Calculated properties

At the PBE+D3(BJ) level, CuBiSbCl (space group P3m1) (at 0.5 GPa) (remark: doubtful) shows a m$_{h}$* (harmonic average over directions) of 0.191 m_e.
At the PBE level, G-phase Nb$_{6}$Co$_{16}$Si$_{7}$ shows an a of 11.19 Å. In experiments on Nb6Co16Si7 (Fm-3m), a = 11.235 Å (Mg6Cu16Si7 type).
At the MACE-MPA-0 (machine-learned potential) level, Li16Ta2N8O (space group R-3) shows a ΔH$_{f}$ of -1.0 eV/atom.
At the PBE level, KLiNb2O6 (space group R3m) (-0.8% biaxial strain in the (0001) plane) (remark: doubtful) shows a m$_{h}$* (harmonic average over directions) of 2.212 m_e.
According to WC+SOC, Ag (silver) has a mean Fermi speed of 14.16 10⁵ m/s.
According to r2SCAN, SrInSi$_{2}$ (space group P4/mmm) (pressure: 0.5 GPa) has a volume of 23 Å³/atom.
At the PET-OMat-S (machine-learned potential) level, TiTaNbC$_{3}$ (space group P$\bar{3}$m1) (P$\bar{3}$m1 chemical order, 0% hetero-pairs) shows a volume of 11 Å³/atom.
At the rSCAN level, Li$_{7}$Mn$_{4}$RhO$_{12}$ (space group C2) (remark: doubtful: it includes the strain energy of another functional's geometry) shows a ΔH$_{f}$ of -2.1 eV/atom.
At the optB88-vdW level, hexagonal close-packed iridium (remark: doubtful) shows a mean Fermi speed of 5.084 10⁵ m/s.
According to PBEsol, CsW2O6 (space group Fd-3m) (remark: doubtful: the average over energy may be far from the value at the Fermi level itself, and can even change the other way) has a DOS within ~0.4 eV of E$_{F}$ of 0.507 states/eV per atom.
At the PBE level, InGaAlN$_{3}$ (space group Imm2) ((001) biaxial strain, ε = +3.6%) shows a calculated VBM–CBM gap of 1.2 eV.
According to PBE, BaPbSn$_{2}$O$_{6}$ (space group Amm2) ((001) biaxial strain, ε$_{∥}$ = +1%, ε$_{⊥}$ = 0) has an effective mass of electrons of 0.22 m_e.
At the vdW-DF-cx level, RuCo$_{6}$ (space group Cmcm) shows a DOS within ~0.4 eV of E$_{F}$ of 1.493 states/eV per atom, a spin polarization near E$_{F}$ of -24.28 % and a maximum site-projected spin moment of 1.549 Bohr magnetons.
At the MACE-MPA-0 (machine-learned potential) level, Ba2Ti2Se3Te3 (space group P-6m2) (remark: without LO-TO splitting) shows an ω$_{max}$(Γ) of 259 1/cm.
According to PW91, GaScN$_{2}$ (space group P4/mmm) has a calculated VBM–CBM gap of 0.0 eV.
According to rigid-ion Morse (force field), BaSr$_{2}$O$_{3}$ (space group P$\bar{3}$m1) (P3m1 chemical order, 33% hetero-pairs) has a volume of 18 Å³/atom.
According to PBE, tetragonal lead titanate ((001) biaxial strain, ε = -3.6%) (remark: doubtful: it relaxed to a cell whose proportions differ from the given one's by over 8%) has a volume of 14 Å³/atom. Measurements on unstrained PbTiO3 (P4mm) find a volume of 12.62 Å³/atom (298 K, diffraction).
According to WC, SiSn (space group I$\bar{4}$m2) (pressure: 6 GPa) has a DOS within ~0.2 eV of E$_{F}$ of 0.387 states/eV per atom and a mean Fermi speed of 12.68 10⁵ m/s.
At the r2SCAN level, NbMoNi$_{6}$ (space group P$\bar{6}$m2) (remark: doubtful: it includes the strain energy of another functional's geometry) shows a ΔH$_{f}$ of -0.1 eV/atom.
At the PET-OMAD-S (machine-learned potential) level, TiVMoC2 (space group R3m) shows a ΔH$_{f}$ of -0.5 eV/atom.
At the PBEsol level, rock-salt tantalum carbide shows a DOS within ~0.2 eV of E$_{F}$ of 0.315 states/eV per atom and a mean Fermi speed of 9.581 10⁵ m/s.
At the PBE level, Na$_{4}$SnS$_{4}$ (sodium tetrathiostannate) (space group P$\bar{4}$2$_{1}$c) (uniaxial [110] strain of -1%) shows a volume of 24 Å³/atom.
At the rVV10 level, ScGe$_{2}$SbTe$_{5}$ (space group P3m1) ((0001) biaxial strain, ε = -0.8%) shows an a of 4.250 Å, a lattice constant c of 17.39 Å, a density of 5.799 g/cc, a mean nearest-neighbour distance of 2.954 Å, a shortest bond length from Te to its first coordination sphere of 2.916 Å and a distance from Te to its farthest first-shell neighbor of 3.170 Å.
According to vdW-DF-cx, PbCdTe$_{2}$ (space group P3m1) (remark: doubtful) has a m$_{h}$* (harmonic average over directions) of 0.448 m_e.